TiW (Cmmm), ε_biax = +3% in the (010) plane by EAM (force field) → volume 17.4 Å³/atom
Zr6MnTe2 (P-62m) by PET-OMat-S (machine-learned potential) → volume 21.4 Å³/atom
Hf6NbC4N3 (R3m) by PET-OMAD-S (machine-learned potential) → volume 11.8 Å³/atom
Ni3AuIn2 (I4mm) by DFT (PBEsol) → volume 15.6 Å³/atom
Al2AsSb (R3m) by DFT (PBEsol) → volume 26.0 Å³/atom
HfNb2O6 (P-3m1) by DFT (PBEsol) → volume 10.2 Å³/atom
beta-NaFeO2-type ZnGeN2, ε_biax = -1% in the (001) plane by PBE+D3 → volume 11.5 Å³/atom; vs experiment: unstrained ZnGeN2 (Pna21): volume 11.40 Å³/atom (diffraction)
tetragonal NiZn by MS2 → volume 11.4 Å³/atom; vs experiment: volume 12.19 Å³/atom (diffraction)
Al4PAs3 (P-43m), +2% uniaxial deformation along [001] by GFN1-xTB (tight binding) → volume 21.7 Å³/atom
Sn (I4/mmm) by DFT (r2SCAN) → volume 37.5 Å³/atom; vs experiment: Sn (I41/amd): volume 27.06 Å³/atom (298 K, diffraction)
IrCo3 (Cmmm) by MACE-MPA-0 (machine-learned potential) → volume 12.1 Å³/atom
Al (Fm-3m) by DFT (PBE) → volume 16.5 Å³/atom; vs experiment: volume 16.41 Å³/atom (diffraction)